CoOF (P41212) (spins parallel) was studied in mTASK, where its maximum local spin moment equals 3.225 μ_B. Within HSE06, Ba2FePbS6 (barium iron lead sulfide) (P4/mmm, tetragonal) is found to have a maximum local spin moment of 3.550 μ_B. Ba2MnB2O6 (C2/m, monoclinic) (ferromagnetic order) was studied in LDA+U, where its maximum local spin moment equals 4.609 μ_B. Measurements on BaMn2As2 (I4/mmm) find an ordered moment of 3.88 μB (for Mn, at 10 K, by neutron diffraction, on a powder). BaMn2As2 (barium manganese arsenide) (I4/mmm, tetragonal) was studied in r²SCAN, where its maximum local spin moment equals 4.010 μ_B.